Formula & Symmetry & Case & Functional & Volume [Å3/atom] & experiment \\
\hline
Lu2Si2O7 & C2/m & at 4.5 GPa & r2SCAN+D3(BJ)-ATM & 12 & Lu2Si2O7 (C2/m) at ambient pressure: volume = 12.51 Å³/atom (293 K, diffraction) \\